{"formula": "tetragonal NaPt4Ga2", "sg": "P4_2/mnm, No. 136", "case": "non-spin-polarized", "xc": "DFT-r2SCAN", "average volume per atom [Å³/atom]": 17}
{"formula": "2M-tungsten disulphide", "xc": "r2SCAN+rVV10", "average volume per atom [Å³/atom]": 18, "experimental value": "WS2 (R3m): volume = 17.74 Å³/atom (diffraction)"}
{"formula": "fluorite-type ScH2", "sg": "Fm-3m", "xc": "DFT-PBE", "average volume per atom [Å³/atom]": 9, "experimental value": "volume = 9.12 Å³/atom (diffraction)"}
{"formula": "NiGaO(AsO4)", "sg": "C2/c", "xc": "DFT-HSE06", "average volume per atom [Å³/atom]": 11}
{"formula": "cubic ScMgPd2", "sg": "Fm-3m, No. 225", "xc": "DFT-r2SCAN", "average volume per atom [Å³/atom]": 17}
{"formula": "orthorhombic MnSnO4", "sg": "Pnc2, No. 30", "xc": "r2SCAN+rVV10", "average volume per atom [Å³/atom]": 10}
{"formula": "hexagonal RhTeI", "sg": "P6_3mc, No. 186", "xc": "vdW-DF-cx", "average volume per atom [Å³/atom]": 27}
{"formula": "orthorhombic ZrNiAs", "sg": "Pnma, No. 62", "xc": "DFT-r2SCAN", "average volume per atom [Å³/atom]": 15}
{"formula": "orthorhombic Sr2Rh3", "sg": "Cmce, No. 64", "xc": "DFT-PBEsol", "average volume per atom [Å³/atom]": 22}
{"formula": "alpha-Eu2GeS4", "xc": "DFT-PBE", "average volume per atom [Å³/atom]": 25, "experimental value": "Eu2GeS4 (P21/m): volume = 24.56 Å³/atom (diffraction)"}
{"formula": "orthorhombic zinc metaphosphate (ZnP2O6)", "sg": "Aea2, No. 41", "xc": "DFT-r2SCAN", "average volume per atom [Å³/atom]": 18, "experimental value": "ZnP2O6 (C2/c): volume = 11.31 Å³/atom (diffraction)"}
{"formula": "monoclinic LiMn3O6", "sg": "P2/m, No. 10", "xc": "r2SCAN+U", "average volume per atom [Å³/atom]": 10}
{"formula": "orthorhombic Ba5Pd5Pt", "sg": "Amm2, No. 38", "xc": "DFT-r2SCAN", "average volume per atom [Å³/atom]": 29}
{"formula": "orthorhombic CsC2N2I3", "sg": "Pmmn, No. 59", "xc": "r2SCAN+rVV10", "average volume per atom [Å³/atom]": 30}
{"formula": "monoclinic LaTiSbO6", "sg": "C2, No. 5", "xc": "DFT-r2SCAN", "average volume per atom [Å³/atom]": 13}
{"formula": "hexagonal manganese bismuth (MnBi)", "sg": "P6_3/mmc, No. 194", "xc": "DFT-PBE", "average volume per atom [Å³/atom]": 23, "experimental value": "volume = 24.50 Å³/atom (diffraction)"}
{"formula": "monoclinic LiCaVO4", "sg": "Cc, No. 9", "xc": "r2SCAN+rVV10", "average volume per atom [Å³/atom]": 12}
{"formula": "cubic LaLuAl4", "sg": "F-43m, No. 216", "xc": "DFT-r2SCAN", "average volume per atom [Å³/atom]": 21}
{"formula": "orthorhombic BaAuF", "sg": "Pnma, No. 62", "xc": "DFT-r2SCAN", "average volume per atom [Å³/atom]": 24}
{"formula": "Mg(BH4)2", "sg": "P-4n2", "xc": "r2SCAN+rVV10", "average volume per atom [Å³/atom]": 8}
{"formula": "hexagonal AgHg2O2Cl", "sg": "P6_222, No. 180", "xc": "r2SCAN+rVV10", "average volume per atom [Å³/atom]": 20}
{"formula": "cubic RbPaSe3", "sg": "Pm-3m, No. 221", "xc": "DFT-PBEsol", "average volume per atom [Å³/atom]": 32}
{"formula": "orthorhombic lutetium monogermanide (LuGe)", "sg": "Pnma, No. 62", "xc": "DFT-r2SCAN", "average volume per atom [Å³/atom]": 21}
{"formula": "Na3Co(BO3)2", "sg": "P-1", "xc": "DFT-PBEsol", "average volume per atom [Å³/atom]": 10}